Computed values

When Zn4S3Se in P-4m2 is calculated with LDA, the calculated E_g (direct) is 1.586 eV.
When ditin trisulfide in C2/m is calculated with rVV10 (remark: doubtful: it relaxed to a cell whose proportions differ from the given one's by over 8%), the electronic density of states near the Fermi level (within about 0.2 eV) is 0.337 states/eV per atom.
We ran r2SCAN on ScLiC in F-43m (-2% uniaxial strain along [111]) and found that its volume per atom is 12.4 Å3/atom.
When VMnGa in I4mm (+1.5% uniaxial strain along [001]) is calculated with MN15-L, the electronic density of states near the Fermi level (within about 0.2 eV) is 0.932 states/eV per atom and the average v_F is 2.468 10⁵ m/s.
When PbZn3Se2Te2 in R3m is calculated with SCAN+rVV10, the volume per atom is 28.2 Å3/atom.
We ran PBEsol on Mg5PdIn in P4/mmm and found that its electron-phonon resistivity at 300 K is 7.0 μΩ·cm.
When Cu2ScSi2 in I4/mmm is calculated with PBEsol, the electron-phonon resistivity at 300 K is 9.5 μΩ·cm.
We ran vdW-DF2 on MoGeSi in P4/mmm and found that its elastic tensor component C33 is 283.8 GPa, its elastic tensor component C44 is 125.6 GPa, its ν_H is 0.152, its longitudinal sound speed in the polycrystalline material is 6.468 km/s, its aggregate shear-wave velocity V_S is 4.145 km/s and its Θ_D (elastic) is 541.5 K.
We ran r2SCAN on GaAgScLi in I-4m2 and found that its unit-cell parameter a is 4.533 Å, its lattice parameter c is 6.409 Å, its density ρ is 5.788 g/cm3, its mean distance to the closest neighbouring atom is 2.775 Å and its mean nearest-neighbour (NN) distance of gallium for a coordination number of 8 is 2.775 Å.
We ran r2SCAN on ilmenite lithium metaniobate and found that its volume per atom is 11.1 Å3/atom. When it is measured, the volume is 11.26 Å³/atom (diffraction).
When AgMnInTe3 in P1 is calculated with PBEsol (remark: doubtful), the average electron effective mass is 0.15 m_e.
We ran HSE06 on In3AlAs4 in P-43m and found that its calculated E_gap is 1.03 eV.
We ran LDA on LaSH in P-6m2 and found that its calculated E_g (direct) is 2.333 eV.
We ran r2SCAN on PtMg2O4 in Imma and found that its lowest zone-center optical phonon frequency (negative if imaginary) is 138.5 1/cm, its lattice thermal conductivity at room temperature, averaged over x, y and z is 43.69 W/m·K and its average lattice thermal conductivity of the isotopically pure crystal at room temperature is 44.62 W/m·K.
We ran r2SCAN on ScBiSe in I4/mmm (remark: doubtful: the k-mesh, or the interpolation on it, may be too coarse) and found that its electronic density of states near the Fermi level (within about 0.2 eV) is 0.093 states/eV per atom.
We ran r2SCAN on GaCuMg2Se4 in I-42m and found that its calculated E_g (direct) is 1.436 eV.
We ran PBEsol on NiMnTaTi in F-43m (on the lattice of TiTaMnIr) and found that its lowest zone-center optical phonon frequency (negative if imaginary) is 147.7 1/cm.
We ran r2SCAN on BeAg2SnTe4 in I-42m and found that its unit-cell parameter a is 6.087 Å, its lattice parameter c is 13.10 Å, its density ρ is 5.841 g/cm3 and its mean distance to the closest neighbouring atom is 2.598 Å.
When beta1-Cu3Al in Fm-3m (-0.75% uniaxial strain along [111]) is calculated with MS-PBEl, the electronic density of states near the Fermi level (within about 0.2 eV) is 0.261 states/eV per atom, the average v_F is 11.94 10⁵ m/s, the elastic strain energy is 0.947 meV/atom and the longitudinal stress in uniaxial tension (+) or compression (−) is -2.235 GPa.
We ran PET-OMat-S (machine-learned potential) on Pd2Mg3Ca2 in C2/m (+2% biaxial strain in the (001) plane, other dimensions held) and found that its lowest zone-center optical phonon frequency (negative if imaginary) is 69.70 1/cm.
We ran r2SCAN+rVV10 on W2YB6 in P6/mmm and found that its electronic density of states near the Fermi level (within about 0.2 eV) is 0.420 states/eV per atom.
We ran HSE06 on PbNb2O6 in C2/m and found that its volume per atom is 14.8 Å3/atom. Measurements on PbNb2O6 (R3m) find a volume of 13.62 Å³/atom (diffraction).
We ran RPA@r2SCAN on RuCr2 in Fd-3m and found that its formation energy is 0.06 eV per atom.
We ran r2SCAN on Li2CsTeI in I4mm and found that its volume per atom is 34.1 Å3/atom.
When HgCuAuSiS4 in I-4 is calculated with TM, the volume per atom is 20.2 Å3/atom.
When LiZnAs in P63/mmc is calculated with WC, the direction-averaged hole mass m_h (harmonic mean) is 0.150 m_e.
When PdSbAs in Pmn21 (+1.6% biaxial strain in the (001) plane) is calculated with SevenNet-0 (machine-learned potential) (remark: doubtful: it relaxed to a cell whose proportions differ from the given one's by over 8%), the volume per atom is 22.2 Å3/atom.
When SnCa3Te4 in Pm-3m is calculated with HSE06, the calculated E_gap is 0.59 eV.
We ran DD-RSH-CAM on Zr3S2Se4 in R3 and found that its calculated E_g (direct) is 1.928 eV.
We ran GW (G₀W₀@r2SCAN) on Na2InGaH4 in Amm2 and found that its calculated E_gap is 2.02 eV.
When Mo3CrTi2 in R-3m is calculated with LDA, the volume per atom is 15.2 Å3/atom.
We ran SOGGA on Li3Fr2I4Br in C2/m and found that its volume per atom is 35.9 Å3/atom.